## orthorhombic W3SeO12 in Pmm2, No. 25
WC results
remark: doubtful: it includes the strain energy of another functional's geometry
formation energy: -1.64 eV/atom

## rhombohedral Co3NiAl4 in R3, No. 146, -1.5% uniaxial deformation along [11-20], cell otherwise fixed
DFT-PBE results
density of states within about 0.2 eV of the Fermi level: 0.753 states/eV per atom
energy relative to the unstrained cell: 2.301 meV/atom
uniaxial stress, positive in tension: -3.932 GPa

## hexagonal ZnTe in P6_3mc, No. 186, uniaxial strain ε = -0.75% along [11-20]
DFT-PBEsol results
lattice constant a: 4.279 Å
lattice constant c: 28.03 Å
density: 5.797 g/cm³
mean distance to the nearest neighbour: 2.616 Å
shortest distance from Te to its first shell of neighbours: 2.616 Å
longest distance from Te to its first shell of neighbours: 2.629 Å
measured: unstrained ZnTe (zincblende, F-43m): density = 5.72 g/cm³ (300 K)

## GeBiSbS4 in I-4m2
PET-MAD-S 1.6 (machine-learned potential) results
formation energy: -0.20 eV/atom

## anatase HfO2 in I41/amd, -0.5% biaxial strain in the (001) plane
DFT-PBEsol results
remark: without LO-TO splitting
highest zone-center phonon frequency: 669 cm-1
measured: unstrained HfO2 (P21/c): highest zone-centre phonon = 773 cm⁻¹ (Raman scattering)

## MoSTe, sheet
DFT-HSE06 results
remark: doubtful
electron affinity: 3.26 eV

## ScAlO3 in R3c
rigid-ion Morse (force field) results
volume: 10.0 Å³/atom
measured: ScAlO3 (Pnma): volume = 9.30 Å³/atom (293 K, diffraction)

## cubic SrHg in Pm-3m, No. 221
PBE+D3(BJ) results
volume: 30.7 Å³/atom
measured: volume = 30.93 Å³/atom (diffraction)

## orthorhombic CeNi4Sn in Cmmm, No. 65
DFT-PBE results
remark: doubtful
density of states within about 0.2 eV of the Fermi level: 1.424 states/eV per atom

## BaPbBr6 in R-3m
SCAN results
remark: doubtful: it includes the strain energy of another functional's geometry
formation energy: -1.31 eV/atom

## monoclinic YInAl2N4 in Cm, No. 8
vdW-DF2 results
mean electron effective mass: 0.22 m_e

## monoclinic AgPbCr2F9 in C2/c, No. 15
DFT-r2SCAN results
net magnetic moment: 0.00 μB/atom

## RbLiTa2O6 in Amm2, -2% biaxial strain in the (001) plane
DFT-PBE results
energy relative to the unstrained cell: 11.62 meV/atom
mean in-plane stress, positive in tension: -6.987 GPa

## orthorhombic GaAlNP in Pmc2_1, No. 26
DFT (LDA) results
hole mass (harmonic mean over directions): 0.390 m_e

## rhombohedral Bi2RuAlO6 in R-3, No. 148
DFT-r2SCAN results
remark: doubtful: it includes the strain energy of another functional's geometry
formation energy: -1.69 eV/atom

## rhombohedral GeSb2Te4 in R3m, No. 160
rev-vdW-DF2 results
volume: 31.2 Å³/atom